Computed values

We ran hybrid DFT (HSE06) on AgZn2AlTe4 (space group I-42m) and found that its mean atomic volume is 30 Å³/atom. We ran DFT (r2SCAN) on Cu3Au13 (space group Amm2) and found that its mean atomic volume is 17 Å³/atom. We ran r²SCAN+rVV10 on LuTa₇O₁₉ (space group P6̄c2) and found that its mean atomic volume is 12 Å³/atom. When YCu₂ScTe₄ (space group P2/m) is calculated with PBE0, the mean atomic volume is 28 Å³/atom. When BaSF (space group C2/m) is calculated with r²SCAN+rVV10, the mean atomic volume is 22 Å³/atom. In experiments on it, the volume is 22.68 Å³/atom (293 K, diffraction). We ran r²SCAN+U on Ba₂CeCu₄O₈ (space group Cmmm) and found that its mean atomic volume is 14 Å³/atom. We ran r²SCANh on CaLaMgSbO₆ (space group P2₁) and found that its mean atomic volume is 12 Å³/atom. When VBO₄ (space group I4̄) is calculated with DFT (r2SCAN), the mean atomic volume is 14 Å³/atom. We ran r²SCAN+rVV10 on Ca3In2As4 (space group Pnnm) and found that its mean atomic volume is 25 Å³/atom. When La₄SnSe₃ (space group I4/mmm) is calculated with DFT (r2SCAN), the mean atomic volume is 30 Å³/atom. We ran r²SCAN+rVV10 on Ge₂AsTe₄ (space group C2/m) and found that its mean atomic volume is 28 Å³/atom. When La₃Si₂ (space group P4/mbm) is calculated with r²SCAN+rVV10, the mean atomic volume is 28 Å³/atom. We ran DFT (r2SCAN) on CaLa₂Bi₂ (space group I4/mmm) and found that its mean atomic volume is 35 Å³/atom. When CaMg₆MnO₈ (space group P4/mmm) is calculated with r²SCAN+U, the mean atomic volume is 10 Å³/atom. We ran DFT (r2SCAN) on FeIr₂ (space group Cmmm) and found that its mean atomic volume is 14 Å³/atom. When HfSi₂O₆ (space group C2/c) is calculated with DFT (r2SCAN), the mean atomic volume is 13 Å³/atom.